Al4BiSb3 in P-4m2, #115 by GGA-PBE (remark: doubtful) -> ⟨ε∞⟩ 15.14, orientationally averaged refractive index in the long-wavelength limit 3.892
Li2PdBr4 in P4/mmm by GGA-PBEsol (remark: doubtful) -> ⟨ε∞⟩ 4.130, orientationally averaged refractive index in the long-wavelength limit 2.032
stishovite (silica) by DFT-LDA -> ⟨ε∞⟩ 3.471; vs experiment: SiO2 (phase not stated): electronic permittivity 2.3 (square of refractive index)
yttrium scandium indium nitride Y2ScInN4 in P2/m, #10, -2.4% biaxial strain in the (001) plane, other dimensions held by GGA-PBEsol (remark: doubtful) -> ⟨ε∞⟩ 10.38, orientationally averaged refractive index in the long-wavelength limit 3.221
β-silicon nitride in P63/m, #176, started as P63 by PBE+D3(BJ) -> ⟨ε∞⟩ 4.251; vs experiment: electronic permittivity 4
Al3BAs4 in P-43m by PBE+D3(BJ) (remark: doubtful) -> ⟨ε∞⟩ 10.98
calcium zinc phosphide CaZn2P2 in P-3m1, #164, -1.5% biaxial strain in the (11-20) plane by GGA-PBEsol (remark: doubtful) -> ⟨ε∞⟩ 11.47, orientationally averaged refractive index in the long-wavelength limit 3.387
titanium orthosilicate in Cmmm, #65 by GGA-PBEsol (remark: doubtful) -> ⟨ε∞⟩ 5.740, orientationally averaged refractive index in the long-wavelength limit 2.396
rock salt lead telluride in Fm-3m, #225, +0.8% biaxial strain in the (111) plane by DFT-LDA (remark: doubtful) -> ⟨ε∞⟩ 32.70, orientationally averaged refractive index in the long-wavelength limit 5.719; vs experiment: unstrained PbTe (Fm-3m): electronic permittivity 33 (300 K), refractive index 5.5 (infrared)
Ba2ZrTiO6 in Fm-3m, at 5 GPa by GGA-PBE -> ⟨ε∞⟩ 5.564, orientationally averaged refractive index in the long-wavelength limit 2.359, linear birefringence (e-ray index minus o-ray index) 0.000
tetragonal silver gallium sulfide by GGA-PBEsol (remark: doubtful) -> ⟨ε∞⟩ 7.514, orientationally averaged refractive index in the long-wavelength limit 2.741; vs experiment: electronic permittivity 5.7 (chalcopyrite), refractive index 2.4 (chalcopyrite, mid-infrared)
rock salt magnesium sulfide by r²SCAN -> ⟨ε∞⟩ 4.899; vs experiment: electronic permittivity 5.11 (rock-salt)